First-principles data

[r²SCAN] Si2GeSn in Cm, No. 8, -1.5% strain along [010], no Poisson relaxation (remark: doubtful: the gap is so narrow that the bands may be crossed or inverted): theoretical minimum vertical band gap = 0.415 eV
[AM05] IrTiSb in F-43m, No. 216, in the unit cell of TiIrBi: theoretical minimum vertical band gap = 1.549 eV; vs measured: unstrained IrTiSb (F-43m): smallest direct gap = 2.4 eV (powder, diffuse reflectance)
[HSE06] Cd2MgO3 in P-3m1, No. 164, +1.5% equibiaxial strain in (0001), other strain components zero: theoretical minimum vertical band gap = 1.969 eV
[sX-LDA] M'-type TaYO4, shear strain of +1.5% between the [010] and [100] directions: theoretical minimum vertical band gap = 5.750 eV; vs measured: unstrained TaYO4 (C2/c): band gap = 5.0 eV (transmittance)